Calculated properties

## orthorhombic AlSb [Cmcm]
r²SCAN results
remark: doubtful: it relaxed to a cell whose proportions differ from the given one's by over 8%
V/N: 25.0 Å³ per atom
measured: AlSb (F-43m): volume 28.86 Å³/atom (diffraction)